{"formula": "Na3RuO4", "sg": "P2/c", "xc": "r²SCAN", "formation energy per atom [eV/atom]": -1.60}
{"formula": "monoclinic Cs2RbMnCl6", "sg": "P21/c, monoclinic", "xc": "r2SCAN+rVV10", "formation energy per atom [eV/atom]": -2.00}
{"formula": "tetragonal CaMnSn", "sg": "P4/nmm, tetragonal", "xc": "r2SCAN+rVV10", "formation energy per atom [eV/atom]": -0.55}
{"formula": "SnP3", "sg": "R-3m", "xc": "PBE", "formation energy per atom [eV/atom]": -0.04}
{"formula": "Hf2TeBr6", "sg": "C2/m", "xc": "r2SCAN+rVV10", "formation energy per atom [eV/atom]": -1.44}
{"formula": "monoclinic Sb2O3", "sg": "P21/m, monoclinic", "xc": "r2SCAN+rVV10", "formation energy per atom [eV/atom]": -1.41, "measured": "Sb4O6 (cubic, Fd-3m): formation enthalpy -1423.2 kJ/mol, or -1.475 eV/atom (298 K)"}
{"formula": "tetragonal TiCrH4", "sg": "I41/amd, tetragonal", "xc": "r²SCAN", "formation energy per atom [eV/atom]": -0.27}
{"formula": "monoclinic ordered Rb0.75Li0.25Sn", "sg": "P21, monoclinic", "xc": "r²SCAN", "formation energy per atom [eV/atom]": -0.37}
{"formula": "monoclinic NbMoO5Br", "sg": "Cm, monoclinic", "xc": "r2SCAN+rVV10", "formation energy per atom [eV/atom]": -2.19}
{"formula": "monoclinic CuHgO2", "sg": "P21/c, monoclinic", "xc": "r2SCAN+rVV10", "formation energy per atom [eV/atom]": -0.59}
{"formula": "trigonal LiNiSe2", "sg": "P-3m1, trigonal", "xc": "r2SCAN+rVV10", "formation energy per atom [eV/atom]": -0.69}
{"formula": "trigonal SnSe", "sg": "P-3m1, trigonal", "xc": "vdW-DF-cx", "formation energy per atom [eV/atom]": -0.33, "measured": "SnSe (Pnma): formation enthalpy -21.7 kcal/mol (298 K, hot-zone calorimetry)"}
{"formula": "monoclinic Nb3SiTe6", "sg": "Pc, monoclinic", "xc": "r2SCAN+rVV10", "formation energy per atom [eV/atom]": -0.56}
{"formula": "Mn2F5", "sg": "C2/m", "xc": "r2SCAN+U", "formation energy per atom [eV/atom]": -2.85}
{"formula": "cubic Fe3IrN", "sg": "Pm-3m, cubic", "xc": "r²SCAN", "formation energy per atom [eV/atom]": -0.07}
{"formula": "Pa2Ru3Si", "sg": "R-3m", "xc": "PBEsol", "formation energy per atom [eV/atom]": -0.69}
{"formula": "rhombohedral LuY2BiO6", "sg": "R3, rhombohedral", "xc": "HSE06", "formation energy per atom [eV/atom]": -2.99}
{"formula": "LaMnTl", "sg": "P4/nmm", "xc": "r²SCAN", "formation energy per atom [eV/atom]": -0.30}
{"formula": "tetragonal PaNSe", "sg": "P4/nmm, tetragonal", "xc": "r2SCAN+rVV10", "formation energy per atom [eV/atom]": -2.06}
{"formula": "monoclinic Li7Ni2Rh5B4", "sg": "C2/m, monoclinic", "xc": "r²SCAN", "formation energy per atom [eV/atom]": -0.34}
{"formula": "cubic HfRhSn", "sg": "F-43m, cubic", "xc": "r²SCAN", "formation energy per atom [eV/atom]": -0.75}
{"formula": "trigonal NaSbTeO6", "sg": "P312, trigonal", "xc": "r²SCAN", "formation energy per atom [eV/atom]": -1.47}
{"formula": "tetragonal LiMnO2", "sg": "I41/amd", "xc": "r²SCAN", "formation energy per atom [eV/atom]": -2.19, "measured": "formation enthalpy -836.3 kJ/mol"}
{"formula": "rhombohedral KLi4ScS4", "sg": "R3m, rhombohedral", "xc": "r²SCAN", "formation energy per atom [eV/atom]": -1.60}